Simulation summary

According to PBEsol+D3, InN (indium nitride) (F-43m) has a cell volume per atom of 15.2 Å³ per atom. When InN (P63mc) is measured, the volume is 15.39 Å³/atom (diffraction).

According to PET-MAD-S 1.6 (machine-learned potential), ordered In0.75Al0.25As (R3m) has a cell volume per atom of 27.0 Å³ per atom.

At the PBE level, Ag5CuGaSn (Pmm2) (uniaxial strain ε = -0.75% along [100]) shows a cell volume per atom of 17.7 Å³ per atom.

At the CHGNet 0.3.0 (machine-learned potential) level, LiMnO2 (lithium manganese(III) oxide) (R3m) (remark: not the ground state) shows a cell volume per atom of 9.9 Å³ per atom. As measured, LiMnO2 (Pmmn) has a volume of 9.26 Å³/atom (diffraction).

At the PBEsol level, ZrTiN2 (P-6m2) (+1.5% biaxial strain in the (0001) plane) shows a cell volume per atom of 10.8 Å³ per atom.

At the PBE level, ZrMoN2 (P-3m1) shows a cell volume per atom of 11.2 Å³ per atom.

According to r2SCAN, rock-salt YBi (Fm-3m) has a cell volume per atom of 31.6 Å³ per atom.

According to PBEsol, CrO (chromium(II) oxide) (P4_2/mmc) ((001) plane strained biaxially by +0.8%) has a cell volume per atom of 10.9 Å³ per atom.

According to r2SCAN, Sn2SiGeO8 (P1) has a cell volume per atom of 18.1 Å³ per atom.

According to PBEsol, ordered CdSn0.5Ge0.5As2 (C2) has a cell volume per atom of 26.5 Å³ per atom.

According to rVV10, rhombohedral tungsten disulfide has a cell volume per atom of 18.6 Å³ per atom. As measured, WS2 (R3m) has a volume of 17.74 Å³/atom (diffraction).

At the PBEsol level, SrZrPd2Bi2 (R3m) shows a cell volume per atom of 24.8 Å³ per atom.

According to PBE+D3, Li7Cu2N3 (R-3m) has a cell volume per atom of 10.7 Å³ per atom.

At the LDA level, NbReS4 (P-6m2) shows a cell volume per atom of 17.2 Å³ per atom.

At the PET-OMat-S (machine-learned potential) level, Ti3InN4 (Pm-3m) shows a cell volume per atom of 10.5 Å³ per atom.

At the PBEsol level, MoNbN (P3m1) shows a cell volume per atom of 12.7 Å³ per atom.

At the PBEsol level, alpha-lithium oxide shows a cell volume per atom of 8.0 Å³ per atom. Measurements on it find a volume of 8.22 Å³/atom (diffraction).

According to PBE, Sr2BiNbO6 (Amm2) has a cell volume per atom of 23.9 Å³ per atom.

According to PBEsol, RuCoNiSi6 (P3m1) ((10-10) plane strained biaxially by +1.5%) has a cell volume per atom of 13.5 Å³ per atom.

At the EAM (force field) level, FePd6Au (P4/mmm) ((110) plane strained biaxially by +1.5%) shows a cell volume per atom of 14.8 Å³ per atom.

At the LAK level, ordered TaSi0.5Ge0.5 (Pmmm) shows a cell volume per atom of 16.6 Å³ per atom.

At the PBEsol level, MnPd2 (Pnma) ((001) plane strained biaxially by -1%) shows a cell volume per atom of 14.0 Å³ per atom.

At the PET-MAD-S 1.6 (machine-learned potential) level, Ba2Hf2N3Cl3 (P-4m2) shows a cell volume per atom of 21.1 Å³ per atom.

According to WC, sphalerite (zinc sulfide) (uniaxial strain ε = -2% along [111]) has a cell volume per atom of 19.1 Å³ per atom. As measured, unstrained ZnS (F-43m) has a volume of 19.78 Å³/atom (diffraction).

According to RPBE+D3, Pb2CGe (R3m) has a cell volume per atom of 26.6 Å³ per atom.

According to SevenNet-0 (machine-learned potential), In2GaAlN4 (I-4) has a cell volume per atom of 13.4 Å³ per atom.

According to revPBE+D3(BJ), ordered In0.4Al0.6P0.4As0.6 (Imm2) has a cell volume per atom of 23.4 Å³ per atom.

At the MS2 level, SiGe (P-6m2) (-1.5% biaxial strain in the (10-10) plane) shows a cell volume per atom of 20.9 Å³ per atom.

According to PBE, ordered In0.625Al0.375N (P3m1) has a cell volume per atom of 13.9 Å³ per atom.

According to PBEsol, Ag3P (silver phosphide) (Pmm2) has a cell volume per atom of 16.3 Å³ per atom.

At the PET-OMat-S (machine-learned potential) level, RuNiGe2 (P2_1) shows a cell volume per atom of 13.8 Å³ per atom.

According to PBE, PbGe3Se4 (Cm) has a cell volume per atom of 25.6 Å³ per atom.